formula	space group	case	method	cell volume per atom [A^3/atom]	measured
cubic Li$_{3}$Cd	Fm$\bar{3}$m, cubic	-	LDA	16.5	-
monoclinic Ca$_{4}$Se$_{3}$Te	Cm, monoclinic	-	PBEsol	36.3	-
low cristobalite (SiO$_{2}$)	-	under uniaxial strain of -1.5% in the [001] direction	PBE	15.1	unstrained SiO2 (P41212): volume = 14.27 Å³/atom (diffraction)
hexagonal SrReO$_{3}$	P6$_{3}$mc, hexagonal	-	PBEsol	14.3	-
tetragonal CsLiZnF$_{4}$	P4/mmm, tetragonal	P = 2 GPa	PBE	16.3	-
cubic Mg$_{3}$Sn	Pm$\bar{3}$m, cubic	-	PET-OMat-S (machine-learned potential)	22.5	-
cubic PbTiO$_{3}$	Pm$\bar{3}$m, cubic	Pm-3m starting model	MACE-MPA-0 (machine-learned potential)	12.6	PbTiO3 (P4mm): volume = 12.63 Å³/atom (diffraction)
zinc-blende ZnSe	F$\bar{4}$3m, cubic	-	Stillinger-Weber (force field)	22.8	volume = 22.76 Å³/atom (diffraction)
cubic La$_{2}$CrMnS$_{6}$	Fm$\bar{3}$m, cubic	-	MACE-MPA-0 (machine-learned potential)	20.7	-
Ga2AlInAsBi3	Cm	+1% uniaxial strain along [010]	PET-OMat-S (machine-learned potential)	32.6	-
hexagonal Ni2In	P63/mmc	-	PBE	14.1	volume = 12.97 Å³/atom (diffraction)
L10 FePt	-	-	r2SCAN	13.9	volume = 13.80 Å³/atom (diffraction)